In the lab, FeB (orthorhombic, Pnma) shows a formation enthalpy of -71.1 kJ/mol (298.15 K). At the rev-vdW-DF2 level, FeB in I41/amd shows a formation energy of -0.4 eV/atom.
Experiment gives unstrained SiO2 (P3121) a volume of 12.58 Å³/atom (diffraction). According to MACE-MPA-0 (machine-learned potential), silica in Pccn, orthorhombic (-0.8% biaxial strain in the (100) plane) has a volume of 14 Å³/atom.
According to GGA-PBEsol, B2 nickel monoaluminide (-0.8% biaxial strain in the (111) plane) has a density of states within about 0.2 eV of the Fermi level of 0.406 states/eV per atom, a mean Fermi velocity of 7.440 10⁵ m/s, an energy relative to the unstrained cell of 1.880 meV/atom and a mean in-plane stress, positive in tension of -3.133 GPa.
According to PW91, an isolated sheet of PbSnSSe (+0.75% biaxial strain in its plane) (remark: doubtful) has an ionization potential of 4.7 eV.
According to SevenNet-l3i5 (machine-learned potential), Sr4ZrO6 in R-3c has a formation energy of -2.9 eV/atom.
At the PBE+D3 level, ordered Al$_{0.5}$In$_{0.5}$GaS$_3$ in R3, rhombohedral (-1.5% uniaxial strain along [11-20]) shows an electron effective mass of 0.10 m_e.
At the MACE-MPA-0 (machine-learned potential) level, Co$_6$WTa in Fm$\bar{3}$m, cubic shows a lowest optical phonon at the zone centre (negative if imaginary) of 73.35 cm⁻¹.
At the PW91 level, NiCoMnFe in Pmmm, orthorhombic shows a density of states within about 0.2 eV of the Fermi level of 0.956 states/eV per atom, a mean Fermi velocity of 2.433 10⁵ m/s, a spin polarisation near the Fermi level of -60.53 % and a largest spin moment on one atom of 3.250 μB.
As measured, unstrained InAs (zinc blende, F-43m) has a band gap of 0.36 eV. According to PBE0, zinc-blende InAs in F-43m (-1.6% biaxial strain in the (001) plane) has a calculated smallest direct gap of 0.494 eV.
According to r²SCAN, MoIrSi in F-43m (on the lattice of MoCoSi) (remark: without LO-TO splitting) has a highest zone-center phonon of 397 cm-1.
According to PET-MAD-S 1.6 (machine-learned potential), AgRb$_5$Se$_3$ in P$\bar{6}$2m, hexagonal has a lowest optical phonon at the zone centre (negative if imaginary) of 14.84 cm⁻¹.
In the lab, FeGa3 (P42/mnm) shows a formation enthalpy of -99.2 kJ/mol (powder, 298 K, direct synthesis calorimetry). At the PET-OMat-S (machine-learned potential) level, iron trigallide in P4$_2$/mnm, tetragonal shows a formation energy of -0.2 eV/atom.
When HfO2 (monoclinic, P21/c) is measured, the smallest direct gap is 5.61 eV (powder, 300 K, diffuse reflectance). At the HSE06@PBE level, t-hafnia shows a calculated smallest direct gap of 6.587 eV.
At the r²SCAN level, Ta$_2$S$_5$ in Cmmm, orthorhombic shows a density of states within about 0.2 eV of the Fermi level of 0.431 states/eV per atom.
At the r²SCAN+rVV10 level, scheelite-type calcium tungstate (at 6 GPa) (remark: doubtful) shows a hole mass (harmonic mean over directions) of 2.008 m_e.
At the SevenNet-l3i5 (machine-learned potential) level, ordered Sn$_{0.25}$Ge$_{0.25}$Si$_{0.5}$O$_2$ in Imm2, orthorhombic (+2.4% biaxial strain in the (100) plane) shows a volume of 10 Å³/atom.
According to GGA-PBE, Al4P3As in Amm2 (on the lattice of Al4P3Sb) has an electron effective mass of 0.32 m_e.
In the lab, BaTiO3 (P4mm) shows a highest zone-centre phonon of 515 cm⁻¹ (single crystal, Raman). According to GGA-PBE, hexagonal BTO in P6$_3$/mmc, hexagonal (remark: without LO-TO splitting) has a highest zone-center phonon of 741 cm-1.
According to optB88-vdW, TaSiC$_2$ in R3m, rhombohedral has a formation energy of 0.0 eV/atom.
According to LDA, gamma-Nb$_4$N$_3$ (-1.6% biaxial strain in the (001) plane) has a strain normal to the (001) plane of 0.703 %.
According to GGA-PBEsol, TaNbO4 in P21/c has a lattice constant a of 5.712 Å, a lattice constant b of 4.932 Å, a lattice constant c of 5.710 Å, a density of 8.014 g/cm³, a mean distance to the nearest neighbour of 2.010 Å and a β of the conventional cell of 119.5 °.
At the LDA level, SnSiGeO$_6$ in P2, monoclinic shows a volume of 17 Å³/atom.
According to r²SCAN, ordered Hf$_{0.5}$Zr$_{0.5}$Si$_{0.5}$Ge$_{0.5}$O$_4$ in Cm, monoclinic (remark: doubtful: it includes the strain energy of another functional's geometry) has a formation energy of -2.9 eV/atom.
At the GGA-PBEsol level, ordered Zr$_{1.5}$Ti$_{0.5}$N in Pm, monoclinic (+2.4% biaxial strain in the (010) plane) shows a lattice constant a of 5.405 Å, a lattice constant b of 3.173 Å, a lattice constant c of 10.73 Å, a density of 6.307 g/cm³, a mean distance to the nearest neighbour of 2.190 Å and a shortest distance from Ti to its first shell of neighbours of 2.087 Å.
At the SevenNet-0 (machine-learned potential) level, GeHf3O8 in C2 shows a volume of 28 Å³/atom.
Experimentally, TiSe2 (CdI2 type (C6), P-3m1) at ambient pressure has a = 3.54, c = 5.99 Å. Experimentally, TiSe2 (hexagonal, P-3m1) at ambient pressure has a density of 5.26 g/cm³. According to PBE+D3(BJ), 1T-TiSe2 in P-3m1 (at 2 GPa) has a lattice constant a of 3.446 Å, a lattice constant c of 5.744 Å, a density of 5.786 g/cm³, a mean distance to the nearest neighbour of 2.528 Å and a shortest distance from Ti to another atom of 2.528 Å.
At the LDA level, ordered Sn$_{0.25}$Ge$_{0.375}$Si$_{0.375}$ in Pm, monoclinic (remark: doubtful) shows a density of states within about 0.2 eV of the Fermi level of 0.055 states/eV per atom.
At the MACE-MPA-0 (machine-learned potential) level, PdPt5GeSi5 in Pmm2 shows a shear modulus (Hill average) of 65.14 GPa, a Young's modulus (Hill average) of 174.2 GPa, an elastic constant C11 of 224.8 GPa, an elastic constant C12 of 145.3 GPa, an elastic constant C13 of 126.5 GPa and an elastic constant C33 of 388.5 GPa.
Experiment gives unstrained YTaO4 (P2/c) a volume of 12.22 Å³/atom (diffraction). At the GGA-PBEsol level, M'-yttrium tantalate (+1.6% biaxial strain in the (001) plane) shows a volume of 12 Å³/atom.
At the PET-MAD-S 1.6 (machine-learned potential) level, Cd$_3$SeTe$_2$ in Imm2, orthorhombic shows a volume of 33 Å³/atom.
When unstrained Re (hcp, P63/mmc) is measured, a = 2.761, c = 4.458 Å (X-ray diffraction) and the density is 21 g/cm³ (293 K). At the GGA-PBE level, hcp Re in P63/mmc (+1.6% uniaxial strain along [1-100]) shows a lattice constant a of 2.802 Å, a lattice constant c of 4.464 Å, a density of 20.59 g/cm³, a mean distance to the nearest neighbour of 2.751 Å, a shortest distance from Re to its first shell of neighbours of 2.751 Å and a longest distance from Re to its first shell of neighbours of 2.802 Å.
According to GGA-PBE, Mg2SnSiO6 in Cm has a calculated smallest direct gap of 2.407 eV.